Calculated properties

With SevenNet-l3i5 (machine-learned potential), we obtain for InGa2N3 (P3m1, #156) (-1.2% equibiaxial strain in (0001)) a cell volume per atom of 13.0 Å³/atom.
Calculations on Zr2AuGa (Cmmm, #65) with PET-OMat-S (machine-learned potential) yield a formation energy per atom of -0.53 eV atom⁻¹.
With DFT (LDA), we obtain for Sr2Ca2Mg2P2BiSb (Cm, #8) a formation energy per atom of -1.02 eV atom⁻¹.
With DFT (r2SCAN), we obtain for RbRaF6 (Pm-3) (-1% uniaxial strain along [001]) a cell volume per atom of 17.5 Å³/atom.
With DFT-PBEsol, we obtain for 6H-silicon carbide (P6_3mc, #186) (under biaxial strain of +2.4% in the (0001) plane, other dimensions fixed) a ΔE vs. the undeformed cell of 21.28 meV per atom and a mean biaxial stress (tension positive) of 13.10 GPa.
Calculations on CuZn3Te4 (P-43m, #215) (under biaxial strain of +2% in the (110) plane, other dimensions fixed) with MACE-MPA-0 (machine-learned potential) (remark: without LO-TO splitting) yield a highest Γ-point phonon frequency of 152 cm⁻¹.
With DFT (LDA), we obtain for B6P (R-3m) (at 10 GPa) a CBM effective mass of 0.37 m₀.
With DFT-PBEsol, we obtain for SnSi4O9 (C2, #5) (in the unit cell of SnGe4O9) a calculated VBM–CBM gap of 3.80 eV.
With Tersoff (force field), we obtain for GeSi2 (I-4m2, #119) (+2.4% uniaxial deformation along [001], cell otherwise fixed) a ΔE vs. the undeformed cell of 5.183 meV per atom and an axial stress under uniaxial loading (tensile positive) of 3.278 GPa.
Calculations on ZnHfO3 (R3c, #161) (+1.5% uniaxial deformation along [1-100], cell otherwise fixed) with CHGNet 0.3.0 (machine-learned potential) yield a ΔE vs. the undeformed cell of 2.320 meV per atom and an axial stress under uniaxial loading (tensile positive) of 4.093 GPa.
Calculations on Ni3Sn (I4/mmm, #139) with HISS yield a cell volume per atom of 12.3 Å³/atom. As measured, Ni3Sn (Fm-3m) has a volume of 13.37 Å³/atom (diffraction).
Calculations on HfAuZnIn (F-43m) with hybrid DFT (HSE06) yield a density of states N(E) averaged over approximately EF ± 0.2 eV of 0.212 states/eV per atom.
With RPA@r²SCAN, we obtain for W2IrNi (P4/mmm, #123) a formation energy per atom of -0.03 eV atom⁻¹.
With DFT (r2SCAN), we obtain for Sc4Ti4SiGe3 (I4mm, #107) a formation energy per atom of -0.79 eV atom⁻¹.
Calculations on BaWN3 (C2/m, #12) with PET-OMAD-S (machine-learned potential) yield a formation energy per atom of -0.74 eV atom⁻¹.
With hybrid DFT (HSE06), we obtain for VHfS3Se (P3m1) (remark: doubtful) a calculated VBM–CBM gap of 0.51 eV.
Calculations on HfAlC2 (P4/mmm, #123) (+2.4% [001] uniaxial strain) with DFT (r2SCAN) yield a cell volume per atom of 11.6 Å³/atom.
Calculations on SrCdCu4O6 (Pmm2, #25) (+1.2% equibiaxial strain in (001)) with AM05+U yield a calculated VBM–CBM gap of 0.00 eV.
With HSEsol, we obtain for Sc2ZrTiAg8 (I4/mmm, #139) a density of states N(E) averaged over approximately EF ± 0.4 eV of 0.271 states/eV per atom, a spin polarisation in the vicinity of the Fermi level of 3.46 % and a largest local spin magnetic moment μ_spin of 1.098 μB.
Calculations on PdSnTe2 (R-3m, #166) with PET-OMAD-S (machine-learned potential) yield a modulus of rigidity (Hill average) of 26.90 GPa, an aggregate Young's modulus Y (VRH) of 71.21 GPa, an elastic stiffness c11 of 104.6 GPa, an elastic stiffness c12 of 40.02 GPa, an elastic stiffness c13 of 58.45 GPa and an elastic stiffness c33 of 82.65 GPa.
With WC, we obtain for ZrAuGa (P6_3mc, #186) a density of states N(E) averaged over approximately EF ± 0.2 eV of 0.309 states/eV per atom.
Calculations on Na2LiInBr2Cl4 (P1, #1) (+0.8% [100] uniaxial strain) with DFT (LDA) yield a cell volume per atom of 24.5 Å³/atom.
With hybrid DFT (HSE06), we obtain for Cu10InSn (C2/m, #12) (-0.8% equibiaxial strain in (010)) a cell volume per atom of 13.5 Å³/atom.
With DFT-PBEsol, we obtain for BaZnOSe (P6_3mc, #186) (in the unit cell of BaZnOS) (remark: without LO-TO splitting) a highest Γ-point phonon frequency of 606 cm⁻¹.
Calculations on YCuGa5 (P4/mmm, #123) with DFT (r2SCAN) yield a min. optical phonon freq. at Γ (imag. as negative) of 61.72 cm⁻¹.
With DFT (r2SCAN), we obtain for Zr5Ru3 (P4/mmm) (-2.25% uniaxial strain along [110]) a cell length a of 3.261 Å, a lattice parameter c of 13.91 Å, a ρ of 8.529 g/cm3, a mean nearest-neighbour (NN) spacing of 2.788 Å, a distance from zirconium to the closest atom in its first coordination shell of 2.787 Å and a longest Zr bond length in the first coordination shell of 3.711 Å.
With PET-MAD-S 1.6 (machine-learned potential), we obtain for Ca2AgIn (P4/mmm, #123) a modulus of rigidity (Hill average) of 21.33 GPa, an aggregate Young's modulus Y (VRH) of 54.31 GPa, an elastic stiffness c11 of 58.65 GPa, an elastic stiffness c12 of 24.29 GPa, an elastic stiffness c13 of 34.38 GPa and an elastic stiffness c33 of 56.43 GPa.
With DFT (r2SCAN), we obtain for SrCd2N2 (P-3m1) (on the lattice of SrCa2N2) a mean nearest-neighbour (NN) spacing of 2.497 Å and a Cd-site bond length averaged over the 4 nearest neighbours of 2.458 Å.
With DFT (r2SCAN), we obtain for CaNiRuSi2 (I-4m2, #119) a min. optical phonon freq. at Γ (imag. as negative) of 194.8 cm⁻¹.
Calculations on LaY2Cu (P4/mmm, #123) with DFT-PBEsol yield a formation energy per atom of -0.08 eV atom⁻¹.
Calculations on Ga2Al3 (R-3m, #166) with DFT (LDA) yield a cell volume per atom of 16.2 Å³/atom.
With DFT-PBEsol, we obtain for In6AlP5As2 (R3m, #160) a cell volume per atom of 25.4 Å³/atom.